Simulation summary

compound & symmetry & theory & remark & E_f [eV atom⁻¹] & experimental value \\
\hline
HfZr2N3 & #15 & SevenNet-l3i5 (machine-learned potential) & - & -1.7 & - \\
InNbO4 & #65 & LDA & - & -2.5 & - \\
AgInAsCl & #24 & SevenNet-0+D3(BJ) (machine-learned potential) & doubtful: it relaxed to a cell whose proportions differ from the given one's by over 8% & -0.3 & - \\
Ge2Bi2Te5 & #160 & LDA & - & -0.1 & Ge2Bi2Te5 (P-3m1): formation enthalpy -210 kJ/mol, or -0.2418 eV/atom (powder, 298 K, EMF of concentration cells) \\
Sn3SSe2 & P-3m1 & GGA-PBE & - & -0.4 & - \\
ZnHgI4 & P-4m2 & r2SCAN+rVV10 & - & -0.8 & - \\
ordered In0.8Al0.2As0.4Sb0.6 & #8 & PBE+D3(BJ) & - & -0.1 & - \\
CoAgSi2 & #26 & MACE-MPA-0 (machine-learned potential) & doubtful: it relaxed to a cell whose proportions differ from the given one's by over 8% & -0.1 & - \\
Ga3AlAs3Sb & Amm2 & PET-OMAD-S+D3(BJ) (machine-learned potential) & - & -0.2 & - \\
NbMoSe3Te & #156 & LDA & doubtful: it includes the strain energy of another functional's geometry & -0.7 & - \\
AgMnV2O6 & #63 & PBE+U & - & -1.9 & - \\
Ir2PdNiSi4 & Pm & GGA-PBEsol & - & -0.7 & - \\
La2LuAlO6 & P-6m2 & GGA-PBE & - & -3.3 & - \\
MgMnTe2 & #31 & PET-OMat-S+D3(BJ) (machine-learned potential) & not the ground state & -0.4 & - \\
ordered In0.25Ga0.25Al0.5N & #6 & GGA-PBEsol & - & -0.8 & - \\
Cu2ZnTiS4 & I-42m & vdW-DF-cx & - & -0.9 & - \\
YbScSb4 & Amm2 & GGA-PBE & - & -0.5 & - \\
ordered MgS0.2Te0.8 & #160 & MACE-MPA-0 (machine-learned potential) & - & -1.0 & - \\
FePt & #44 & GGA-PBEsol & - & -0.2 & FePt (P4/mmm): formation enthalpy -46 kJ/mol (high-temperature direct synthesis calorimetry) \\
ScBiTi2O6 & P4/mmm & GGA-PBEsol & - & -2.4 & - \\
GeBi3SbTe7 & #156 & LDA & doubtful: it includes the strain energy of another functional's geometry & -0.1 & - \\
LaAgGa3 & #119 & PBE+D3 & - & -0.6 & - \\
MoNbS4 & #187 & LDA & doubtful: it includes the strain energy of another functional's geometry & -1.1 & - \\
TiGe3C4 & #156 & GGA-PBE & doubtful: it includes the strain energy of another functional's geometry & 0.4 & - \\
CdCrS2 & R3m & LDA & - & -0.4 & - \\
Li12ReMoN8 & #115 & PET-OMat-S (machine-learned potential) & - & -0.7 & - \\
Sc3GaO6 & R3 & GGA-PBE & - & -3.1 & - \\
Ta4WTiC6 & #156 & TPSS & doubtful: it includes the strain energy of another functional's geometry & -0.6 & - \\
Au5CuSn6 & #164 & PBE+D3(BJ) & doubtful: it includes the strain energy of another functional's geometry & -0.2 & - \\
Ta2SiGe & Pmmm & GGA-PBE & - & -0.1 & - \\
Pb2TiSnO6 & P4/mmm & r²SCAN & - & -2.1 & - \\
CsYMn2O6 & #187 & GGA-PBE & - & -1.8 & - \\